DFT results

1. Ge2 Mn1 Nd2 Re1 (space group P-4m2, no. 115): mTASK (remark: doubtful) total magnetic moment per atom 1.91 μB/atom
2. Al2 Fe6 O1 (space group Fm-3m, no. 225), parallel spins: PBEsol+SOC total magnetic moment per atom 0.86 μB/atom
3. Fe5 In2 Si1 (space group Fmmm, no. 69): r2SCAN (remark: not the ground state) total magnetic moment per atom 0.93 μB/atom
4. Ga6 Mn1 Ni5 (space group Immm, no. 71), (001) plane strained biaxially by -1%: HSE06 (remark: not the ground state; doubtful: it relaxed to a cell whose proportions differ from the given one's by over 8%) total magnetic moment per atom 0.37 μB/atom
5. Fe3 Pb4 (space group C2/m, no. 12): r2SCAN total magnetic moment per atom 0.00 μB/atom
6. Mg1 Mn1 Si1 (space group P4/nmm, no. 129): rVV10 total magnetic moment per atom 0.57 μB/atom
7. O4 Se2 V3 (space group P3m1, no. 156): r2SCAN+D3(BJ) total magnetic moment per atom 0.33 μB/atom
8. Ba5Mn5O13 (space group P4/m): HSE06 total magnetic moment per atom 0.83 μB/atom
9. ReTe2 (rhenium ditelluride) (space group P-6m2, no. 187), lattice fixed to that of WTe2: PBEsol (remark: doubtful) total magnetic moment per atom 0.14 μB/atom
10. Ag1 F6 Re1 (space group R-3, no. 148): LDA total magnetic moment per atom 0.25 μB/atom
11. Cr1 Pt12 Zn3 (space group P4/mmm, no. 123): HLE17 total magnetic moment per atom 0.25 μB/atom
12. Co2 In1 (space group P6_3/mmc, no. 194): r2SCAN total magnetic moment per atom 1.12 μB/atom
13. Pt4 S1 Se9 V1 (space group P3m1, no. 156): MS1 total magnetic moment per atom 0.09 μB/atom
14. Ni8 Zn1 (space group I4/mmm, no. 139): r2SCAN total magnetic moment per atom 0.51 μB/atom
15. Mn4 Pb1 Sc4 Si3 (space group I4mm, no. 107), alternating spin-up and spin-down (101) planes: optB88-vdW total magnetic moment per atom 0.00 μB/atom
16. Se3 V2 (space group P-31c, no. 163), lattice fixed to that of Cr2Se3: HSE06 total magnetic moment per atom 0.80 μB/atom
17. TaNbCo4Al2 (space group P4/mmm): LDA total magnetic moment per atom 0.38 μB/atom
18. Ni1 Pt12 Re3 (space group P4/mmm, no. 123): HSE06 total magnetic moment per atom 0.55 μB/atom
19. Ni2 Ru1 Si4 V2 (space group P3m1, no. 156): PBEsol+SOC total magnetic moment per atom 0.10 μB/atom
20. Mn3 Ni1 (space group I4/mmm, no. 139), at 2 GPa: rMS-RPBEl (remark: doubtful) total magnetic moment per atom 0.61 μB/atom
21. Al5 Mn4 Pd1 (space group P4/mmm, no. 123): PBEsol total magnetic moment per atom 0.86 μB/atom
22. Fe2 N3 Na1 Sr2 (space group C2/c, no. 15), uniaxial strain ∥ [100]: -1.5%: r2SCAN total magnetic moment per atom 0.00 μB/atom
23. Co2 Hg1 Rh1 Sc4 (space group R-3m, no. 166), (0001) plane strained biaxially by +1.2%: HSE06 total magnetic moment per atom 0.34 μB/atom
24. Co2 Ni3 W2 (space group Cmmm, no. 65): r2SCAN total magnetic moment per atom 0.77 μB/atom
25. Heusler MnCo2Si (space group Fm-3m): TM total magnetic moment per atom 1.25 μB/atom [expt.: saturation moment per atom = 1.268 μB (L2_1 full Heusler, 4 K, neutron diffraction)]
26. Cr1 Cu1 Ga2 Ir2 Ti2 (space group P-4m2, no. 115): PBEsol total magnetic moment per atom 0.14 μB/atom
27. Co1 Fe1 Mn1 Ni1 (space group I-4m2, no. 119): PBEsol+SOC total magnetic moment per atom 1.00 μB/atom [expt.: Co1 Fe1 Mn1 Ni1 (fcc, Fm-3m): saturation moment per atom = 0.19 μB (as-cast, not at 0 K)]
28. PdNi2 (space group P-3m1): r2SCAN total magnetic moment per atom 0.60 μB/atom
29. Cr1 N2 Ti1 (space group Cm, no. 8): PBEsol total magnetic moment per atom 0.00 μB/atom
30. O6 Sc1 Ti2 V1 (space group R3, no. 146), 100% unlike-species pairs, R3 ordering: PBEsol total magnetic moment per atom 0.20 μB/atom
31. Hf1 Mn1 Sb2 (space group P-3m1, no. 164): SCAN total magnetic moment per atom 1.06 μB/atom
32. As1 Pt1 Tb1 (space group F-43m, no. 216): r2SCAN total magnetic moment per atom 2.00 μB/atom